Tl2SnAs2S6 in P-3 by r2SCAN+rVV10 → volume per atom 25.2 Å^3/atom; vs experiment: volume 25.17 Å³/atom (diffraction)
Ti7ReCo16Ge8 in Fm-3m by r²SCAN → bulk modulus B_0 204 GPa
Sr23Hf4RuO32 in Cmmm by r²SCAN → volume per atom 17.0 Å^3/atom
K2UTeO7 in P2_1/c, monoclinic by r2SCAN+rVV10 → volume per atom 15.3 Å^3/atom
La2MgNbO6 in P21/c, interstitial Cl by r²SCAN (remark: with one O atom pushed out of its site, with the framework broken) → binding energy for single-Cl insertion -0.91 eV
Ba5P2O2 in Ima2, orthorhombic, (101)-oriented surface by r²SCAN → surface formation energy 0.57 J m⁻²
Na4HgO3 in C2/c, monoclinic, (13-1)-oriented surface by r²SCAN → surface formation energy 0.33 J m⁻²
Zr5RuSb2 in I4/mcm, tetragonal, F_i by r²SCAN → binding energy for single-F insertion 5.03 eV, volume change on inserting one F atom 6.7 Å3, M_tot(host cell + one F atom) − M_tot(host cell) 0.00 Bohr magnetons
Hf6N5 in C2/m, monoclinic by r2SCAN+rVV10 → volume per atom 12.5 Å^3/atom
Ba3Lu2O6 in I4/mmm, tetragonal by r2SCAN+rVV10 → net magnetization 0.00 Bohr magnetons per atom
β-tungsten carbide by r²SCAN → crystal density 15.64 g/cm^3, E_coh 7.48 eV per atom, DOS at the Fermi level 0.498 per eV per atom; vs experiment: WC (hexagonal, P-6m2): density 15.77 g/cm³ (X-ray density), cohesive energy 8.31 eV per atom (atomization energy from thermochemical data at 298 K)
SrIrGa3 in Cmcm, orthorhombic, (110)-oriented surface by r²SCAN → adsorption energy of intact H2 (r²SCAN) -0.09 eV
BaZn5 in Cmcm, orthorhombic by r2SCAN+rVV10 → heat of formation -0.26 eV per atom
Ta8Ir in R-3, rhombohedral by r²SCAN → volume per atom 17.4 Å^3/atom
Cu2CdSnTeSe3 in Cm, monoclinic by r²SCAN → volume per atom 25.9 Å^3/atom
Bi10Mo3O24 in C2, neutral O vacancy by r²SCAN → net magnetic moment of the vacancy supercell relative to the pristine supercell 0.00 Bohr magnetons